KSbIF<sub>3</sub> (P-1)
functional: r2SCAN shifted to the HSE06 gap
refractive index at long wavelengths: 1.91
electronic permittivity: 3.63
refractive index at 589 nm: 1.98
birefringence at long wavelengths: 0.234
birefringence at 589 nm: 0.290
Abbe number: 16

CaAuIn<sub>2</sub> (Cmcm)
functional: DFT-r2SCAN
volume: 23.6 Å³ per atom
measured: volume = 23.29 Å³/atom (diffraction)

SrPt<sub>2</sub>Si (P6<sub>2</sub>22)
functional: DFT-r2SCAN
mean Bader basin volume (Sr): 17.9 Å³
mean Bader basin volume (Pt): 25.6 Å³
mean Bader basin volume (Si): 12.1 Å³

Ni<sub>3</sub>Zn<sub>2</sub>Ga (P-3m1)
functional: DFT-r2SCAN
resistivity times mean free path along worst axis: 7.50 ×10⁻¹⁶ Ω m²

Rb<sub>2</sub>FePu<sub>3</sub>O<sub>12</sub> (C2/m)
functional: r2SCAN shifted to the HSE06 gap
theoretical onset above band gap: 0.00 eV
onset of direct absorption at 10 per μm: 2.32 eV
direct absorption at 589 nm: 0.00 per μm
efficiency of an ideal solar cell 0.5 μm thick by direct absorption: 19.4 %

LiCuSbO<sub>4</sub> (Imma)
functional: DFT-r2SCAN
electron density of states mass: 6.7 m_e
effective density of conduction states at 300 K: 4.3e+20 per cm³
distance to the next conduction band of its spin: 0.00 eV
distance to the conduction bottom of the other spin: 0.40 eV
hole mass: 3.5 m_e
hole density of states mass: 3.9 m_e

LaZn3Si (I4mm)
functional: DFT-r2SCAN
elastic constant (C11): 151 GPa
elastic constant (C12): 46.8 GPa
elastic constant (C13): 59.0 GPa
elastic constant (C33): 132 GPa
elastic constant (C44): 74.0 GPa
elastic constant (C66): 56.8 GPa

MgMn<sub>3</sub>Cl<sub>8</sub> (R-3m)
functional: r2SCAN+U+rVV10
bulk modulus: 24 GPa